First-principles data

Formula  Symmetry  System  Method  Remark  Result  experiment
SnInCu2Ag2  I4mm  in the Pd2Cu2InSn lattice  r²SCAN  -  calculated band gap 0.0 eV  -
CsCdBiBr6  P312  -  GGA-PBEsol  -  shear modulus (Hill average) 4.15 GPa; Young's modulus (Hill average) 11.17 GPa; elastic constant C11 22.37 GPa; elastic constant C12 12.50 GPa; elastic constant C13 9.40 GPa  -
Ca4Mg2Te5S  C2/m  -  HSE  -  energy of formation -1.6 eV per atom  -
YNbO4  P2/c  -  PET-OMAD-S (machine-learned potential)  -  lowest optical phonon at the zone centre (negative if imaginary) 139.0 cm⁻¹; mean lattice thermal conductivity at 300 K 5.811 W/(m K); mean lattice thermal conductivity at 300 K with a single isotope of each element 5.813 W/(m K)  -
skippenite (Bi2Se2Te)  -  applied [1-100]–[11-20] shear of +3.6%  HSE06+D3(BJ)  -  calculated band gap 0.9 eV  unstrained Bi2Se2Te (alloy, R-3m): band gap 0.25 eV (ARPES at 10-80 K)
TiSi2C3  P3m1  -3% uniaxial deformation along [0001]  PBEsol+DMFT  -  largest lasting moment of a d shell in the paramagnet 0.042 μB; largest instantaneous moment of a d shell 1.464 μB  -
Cd3BeN2O  P4/mmm  -  GGA-PBEsol  -  volume 13 Å³ per atom  -
ε-W2C  -  -  LDA  -  volume 12 Å³ per atom  -
InScS2  R3m  -  LMBJ  -  calculated band gap 0.5 eV  -
Be2Hg2MgS5  Imm2  -  r²SCAN  -  volume 20 Å³ per atom  -
RuAl2  Fddd  -  GGA-PBEsol  -  lowest optical phonon at the zone centre (negative if imaginary) 132.6 cm⁻¹  -
Sn5SSe2Te2  I4mm  -  MACE-MPA-0 (machine-learned potential)  -  lowest optical phonon at the zone centre (negative if imaginary) -88.25 cm⁻¹  -
GaSi3C3N  Pm  -  LDA  -  calculated smallest direct gap 3.081 eV  -
NaLi2Se2S7  Imm2  -  r²SCAN  -  mean distance from S to its nearest neighbour 2.076 Å  -
Mg2Hg2S3Se  Pmm2  -  r2SCAN+SOC  -  mean electron mass 0.16 electron masses  -
MgCdPd3Si  R3m  -1.6% uniaxial strain along [1-100]  GGA-PBEsol  -  lowest optical phonon at the zone centre (negative if imaginary) -42.08 cm⁻¹  -
CuNiRhZr  Pmmm  +1.5% uniaxial deformation along [001]  r²SCAN  -  density of states within about 0.2 eV of the Fermi level 0.258 states/eV per atom; mean Fermi velocity 3.262 10⁵ m/s; energy relative to the unstrained cell 1.559 meV/atom; uniaxial stress, positive in tension 2.575 GPa  -
AlGa3PAs3  Pmm2  -3% (001) biaxial strain  r²SCAN  -  energy relative to the unstrained cell 17.21 meV/atom; mean in-plane stress, positive in tension -4.308 GPa  -
ZnPbCs2F6  Fm-3m  -  DD-r2SCANH  -  calculated band gap 7.8 eV  -
Pt3NiTa6  Amm2  -0.75% (100) biaxial strain  GGA-PBEsol  -  lowest optical phonon at the zone centre (negative if imaginary) 16.28 cm⁻¹  -
PNSe  P32  -  r²SCAN  doubtful  hole mass (harmonic mean over directions) 0.874 m_e  -
NbLiSe3  R3c  -  PBEsol+DMFT  -  calculated band gap 0.9 eV  -
Y4AsBiSb2  Cmmm  -1.2% (001) biaxial strain  GGA-PBEsol  -  density of states within about 0.2 eV of the Fermi level 0.161 states/eV per atom; energy relative to the unstrained cell 3.322 meV/atom; mean in-plane stress, positive in tension -1.629 GPa  -
NiRhW2  Pmm2  -  GGA-PBEsol  -  Poisson's ratio (Hill average) 0.307; longitudinal speed of sound in a polycrystal 5.486 km/s; transverse speed of sound in a polycrystal 2.893 km/s; elastic Debye temperature 402.0 K  -